DFT results

La2Zr2O7 [Fd-3m] by r²SCAN → formation energy -3.80 eV per atom; vs observed: formation enthalpy -4102 kJ/mol (powder, 298 K, high-temperature oxide melt drop solution calorimetry)
Zr4Re3 [P6/mmm, #191] by r²SCAN → volume 19.1 Å³ per atom
Ag2SiS3 [P21/c, #14] by r²SCAN → density 4.38 g/cm³, energy above competing phases 3 meV/atom, cohesive energy 3.68 eV/atom; vs observed: density 4.3988 g/cm³ (monoclinic, calculated from X-ray cell)
CuGePS [Pca21, #29] by r²SCAN → volume 18.7 Å³ per atom
barium bromate (Ba(BrO3)2) [Fdd2, #43] by an estimate of Ce³⁺'s light (PBEsol ΔSCF and a learned potential's force constants) → estimated Stokes shift of Ce³⁺ 1.07 eV, estimated width of each of Ce³⁺'s two emission bands at 300 K 443 meV
Sc3Fe2Si3 [Cmcm, #63] by r²SCAN → surface energy of the lowest termination of the easiest face 1.32 J/m²
ZnMn2Se4 [Fd-3m, #227] by r2SCANh → density 5.35 g/cm³, energy above competing phases 81 meV/atom
GdNiAl2 [Cmcm] by r2SCAN, for its lowest face → surface energy 1.32 J/m², work function 2.72 eV
calcium scandate (CaSc2O4) [Pnma, #62] by r²SCAN → formation energy -3.69 eV per atom
(120) Sr24Hf6O35Te surface [P1, #1] by r²SCAN → surface energy 0.73 J/m²
Pd2Se [Pnma], (211) surface by r²SCAN → surface energy 0.55 J/m²
Ca23MgGe4O32 [Cmmm, #65] by HSE → formation energy -2.75 eV per atom
Cs3As2Cl9 [P-3m1, #164] by r2SCAN+rVV10 → shear modulus 11 GPa, Young's modulus 26 GPa
Ba2YInTe5 [Cmc21] by the study of doping limits (r2SCAN, against HSE06's band edges) → n-type doping limit below the conduction-band bottom -0.22 eV, p-type doping limit above the valence-band top -0.09 eV
Hf5TiN6 [C2/m] by r²SCAN → bulk modulus 278 GPa
Na2AgSc3Se6 [P-31m, #162] by r2SCAN+rVV10 → magnetic moment 0.00 μB per atom